{"compound": "GaCr3", "space_group": "R-3m, rhombohedral", "method": "r²SCAN+rVV10", "cell volume per atom [A^3/atom]": 13.1, "experiment": "GaCr3 (Pm-3n): volume = 12.58 Å³/atom (diffraction)"}